Computed values

With AM05, we obtain for an ultrathin sheet of TiSn3S7Se a VBM depth below vacuum of 6.37 eV. When LaAlO3 (R-3c) is measured, the volume is 11.05 Å³/atom (diffraction). With RPBE, we obtain for rhombohedral lanthanum aluminum oxide a volume of 11.4 Å^3/atom. With SCAN, we obtain for BiTaN2Cl2 (Cmmm) (remark: doubtful: it includes the strain energy of another functional's geometry) an E_form of -0.50 eV/atom. Calculations on IrPt3Ni4Si8 (#6) (+1.6% uniaxial strain parallel to [100]) with PBEsol yield a distance from Si to its farthest first-shell neighbor of 2.860 angstrom and an average lateral strain of -0.460 %. Calculations on HfTiSe3Te (P21/m) with rev-vdW-DF2 yield an E_form of -1.09 eV/atom. Calculations on alpha-quartz silicon dioxide (#154) (+2% uniaxial strain parallel to [0001]) with GLLB-SC (remark: doubtful) yield a directionally averaged hole effective mass (harmonic mean) of 4.191 m_e. With MACE-MPA-0 (machine-learned potential), we obtain for Zr3WRu2Si3 (#38) ((100) biaxial strain, ε∥ = +1.5%, ε⊥ = 0) an elastic strain energy of 9.569 meV/atom and a mean in-plane normal stress in the tension-positive convention of 6.069 GPa. With LDA, we obtain for indium(II) telluride (#194) (using the InSe cell parameters) (remark: doubtful) an elastic stiffness coefficient c44 of 16.82 GPa and a Hill-averaged Poisson ratio of 0.357. With PBEsol, we obtain for Si2GeO6 (#21) (biaxially strained by -2% in the (100) plane) (remark: doubtful) a directionally averaged hole effective mass (harmonic mean) of 2.735 m_e. With PBEsol, we obtain for an ultrathin sheet of antimony(III) sulfide (remark: without LO-TO splitting) a highest optical phonon frequency at Γ of 290 cm-1. With PET-MAD-S 1.6 (machine-learned potential), we obtain for Pt3Cu2Hg3 (#99) a volume of 16.7 Å^3/atom. With SevenNet-l3i5 (machine-learned potential), we obtain for CsLuTi2O6 (#38) (remark: without LO-TO splitting) a highest optical phonon frequency at Γ of 702 cm-1. Calculations on Li3PS4 (I-42m) (-0.75% biaxial strain in the (110) plane) with PBE yield a strain perpendicular to the (110) plane of 0.769 %. Calculations on Cd2MgSeTe2 (#156) with PBE yield a unit cell dimension a of 4.559 angstrom, a lattice parameter c of 11.10 angstrom, a crystal density of 4.848 g/cc, a mean distance to the closest neighbouring atom of 2.732 angstrom, a shortest center-to-vertex distance in the Mg coordination polyhedron of 2.589 angstrom and a distance from Mg to its farthest first-shell neighbor of 2.801 angstrom. With PET-OMat-S (machine-learned potential), we obtain for Bi2ScFeO6 (#146) (biaxially strained by +2% in the (11-20) plane) an elastic strain energy of 5.056 meV/atom and a mean in-plane normal stress in the tension-positive convention of 2.924 GPa. Calculations on PbSiCSn (#25) (-2% uniaxial strain parallel to [010]) with rev-vdW-DF2 yield a volume of 22.3 Å^3/atom. Calculations on hcp tantalum metal with MACE-MPA-0 (machine-learned potential) (remark: without LO-TO splitting) yield a highest optical phonon frequency at Γ of 122 cm-1. In experiments on unstrained Se (P3221), the smallest direct gap is 1.95 eV (at an unstated temperature). With HSE06, we obtain for trigonal elemental selenium (#154) (biaxially strained by -1.6% in the (10-10) plane) a calculated smallest direct gap of 1.289 eV. With PBEsol, we obtain for Fe3CoPd4Ni4 (#25) (biaxially strained by +0.8% in the (001) plane) a calculated band-gap energy of 0.00 eV. With GFN1-xTB (tight binding), we obtain for InGaPAs (#160) (+1.5% uniaxial strain parallel to [0001]) a frequency of the lowest Γ-point optical mode (negative values denote imaginary frequencies) of 37.00 cm-1. Calculations on Li7TaO6 (#146) with LDA yield a volume of 8.8 Å^3/atom. With HSE06, we obtain for LiBiTeO6 (#74) a calculated smallest direct gap of 1.631 eV. Calculations on SnCdO2 (#99) with r2SCAN+D3(BJ) yield a volume of 16.7 Å^3/atom. With PBE, we obtain for Ca2TiSiO6 (#123) (-1.5% uniaxial strain parallel to [001]) a unit cell dimension a of 5.277 angstrom, a lattice parameter c of 3.756 angstrom, a crystal density of 4.003 g/cc, a mean distance to the closest neighbouring atom of 1.980 angstrom, a shortest center-to-vertex distance in the Si coordination polyhedron of 1.778 angstrom and a distance from Si to its farthest first-shell neighbor of 1.878 angstrom.